| Compound | Symmetry | System | Functional | Atomic volume [Å³ per atom] | observed |
|---|---|---|---|---|---|
| strontium nickel hydride (SrNi2H6) | P6/mmm, hexagonal | - | DFT-r2SCAN | 8.8 | - |
| Zn2Ga3Ge5 | P-3m1 | - | DFT-r2SCAN | 21.0 | - |
| YMnC2 | Pnma | - | DFT-r2SCAN | 12.0 | - |
| molybdenum manganese boride (Mo2MnB2) | P4/mbm, tetragonal | - | DFT-r2SCAN | 10.7 | - |
| NaCa6Mn7Te14 | P2/c | - | DFT-r2SCAN | 32.0 | - |
| MgAl2S4 | Fd-3m | - | DFT-r2SCAN | 18.9 | MgAl2S4 (Pnma): volume = 19.10 Å³/atom (diffraction) |
| cobalt palladium silicide (CoPd11Si6) | Amm2, orthorhombic | - | DFT-r2SCAN | 14.0 | - |
| AgTiVO5 | Cc | - | r2SCAN+rVV10 | 12.8 | - |
| zinc scandium niobium nitride (ZnScNb2N5) | P3m1, trigonal | - | DFT-r2SCAN | 11.8 | - |
| VMnC | Pna21 | - | DFT-r2SCAN | 10.5 | - |
| ZnGaSe2 | P-3m1 | - | r2SCAN+rVV10 | 24.5 | - |
| zirconium tin germanide (Zr3SnGe3) | Immm, orthorhombic | NSP calculation | DFT-r2SCAN | 20.8 | - |
| Ag2HfTiO5 | P-1 | - | DFT-r2SCAN | 13.4 | - |
| As1 La1 Mg2 S5 | P63/mmc, hexagonal | - | r2SCAN+rVV10 | 24.4 | - |
| magnesium niobium nitride (Mg2NbN3) | Cmcm, orthorhombic | - | DFT-r2SCAN | 10.4 | - |
| F6 Sr1 Te1 | P4/nmm, tetragonal | - | DFT-r2SCAN | 15.2 | - |
| gold uranium telluride (Au2UTe6) | Cmcm, orthorhombic | - | r2SCAN+rVV10 | 28.7 | - |
| InSiPS2 | Cc | - | r2SCAN+rVV10 | 22.8 | - |
| KNa2Sc2TiSe6 | P-3m1 | - | DFT-r2SCAN | 23.4 | - |
| Mg3(PO4)2·8H2O | C2/m, monoclinic | - | r2SCAN+rVV10 | 7.8 | - |
| barium yttrium phosphide (Ba3Y2P4) | R3, rhombohedral | - | DFT-r2SCAN | 29.8 | - |
| bismuth iron oxide (Bi2FeO5) | P4212, tetragonal | - | r2SCAN+U | 13.0 | - |
| intermetallic LaCr3 | P21/m, monoclinic | - | DFT-r2SCAN | 20.1 | - |
| Bi3O2SeSCl | I4mm | - | DFT-r2SCAN | 21.8 | - |